Simulation summary

HISS+SOC predicts that the (100) face of α-La2O6W (11.0 Å thick layer) has a theoretical band-gap energy of 4.89 eV.

GAM gives the (100) face of orthorhombic Cd5S2Te3 (Imm2) (6.6 Å thick layer) a theoretical band-gap energy of 1.64 eV.

DFT (PBEsol) predicts that the (001) face of monoclinic Ag2Au6In (C2/m) (8.2 Å thick layer) has a theoretical band-gap energy of 0.00 eV.

hybrid DFT (HSE06) gives tetragonal uranium diarsenide (P4/nmm) a theoretical band-gap energy of 0.00 eV. Measurements on UAs2 (P4/nmm) find a band gap of 0 eV (a metal, no gap).

vdW-DF2 predicts that Na4GaI5 (C2/m) has a theoretical band-gap energy of 3.32 eV.

DFT (r2SCAN) predicts that rhombohedral Al3CuTi4 (R3m) has a theoretical band-gap energy of 0.00 eV.

DFT (r2SCAN) predicts that the (11-20) surface of MnFePdNi (P3m1) (3.8 Å film) has a theoretical band-gap energy of 0.00 eV.

PBEsol0 predicts that cubic O6SnSr2Ti (Fm-3m) has a theoretical band-gap energy of 5.47 eV.